Computed values

| crystal | space group | system | functional | result | experiment |
|---|---|---|---|---|---|
| W3Ga2 | P4/mbm | (211) surface | r2SCAN | surface energy σ 1.6 J/m² | - |
| wolframite-type gallium tantalate | P2/c, monoclinic | - | HSE06 | calculated minimum direct energy gap 5.38 eV; calculated energy gap including spin-orbit interaction 5.17 eV | band gap 4.61 eV (powder, diffuse reflectance) |
| NbW8 | R-3 | - | r2SCAN | mass density 17.92 g/cm^3; ΔE vs. competing phases 2 meV atom⁻¹; cohesion energy 7.83 eV per atom; electronic density of states at the Fermi level N(E_F) 0.36 per eV per atom | - |
| Ti₂CoNi | P4/mmm, tetragonal | - | r2SCAN | G 65 GPa; E-modulus 173 GPa | - |
| Fe₂HfAl | Fm-3m, cubic | - | r2SCAN | E_f -0.2 eV per atom | - |
| Fe3Pd | Fm-3m | (111) surface | r2SCAN | surface energy σ 2.2 J/m² | - |
| Zr₃SiC₂ | P6₃/mmc, hexagonal | - | r2SCAN | mass density 5.93 g/cm^3; ΔE vs. competing phases 76 meV atom⁻¹; cohesion energy 7.07 eV per atom; electronic density of states at the Fermi level N(E_F) 0.28 per eV per atom | - |
| Zr₄AlN₂ | Cmcm, orthorhombic | (130) surface | RPBE | E_ads(O) from RPBE -2.648 eV | - |
| CrSeCl | Pmmn | - | r²SCAN+rVV10 | bulk elastic modulus 36 GPa | - |
| sphalerite (zinc sulfide) | - | - | r²SCAN+rVV10 | elongation of the equilibrium crystal habit 1; flatness of the Wulff construction 1; surface area fraction of the dominant form on the equilibrium crystal shape 99 %; average surface energy γ_avg of the Wulff particle 0.695 J/m²; E_form (5 nm NP) -0.862 eV per atom; degree of sphericity of the equilibrium crystal habit 0.91 | - |
| CdAlSbSe | R3m | - | G0W0 from r²SCAN (with r²SCAN's spin-orbit coupling added) | calculated E_g^dir (G0W0+SOC) 1.38 eV; calculated energy difference between the lowest direct and fundamental quasiparticle gaps (G₀W₀ including spin–orbit coupling) 0.00 eV | - |
| Bi₂SeS₂ | R3m, rhombohedral | - | HSE06 | calculated E_g 1.1 eV | - |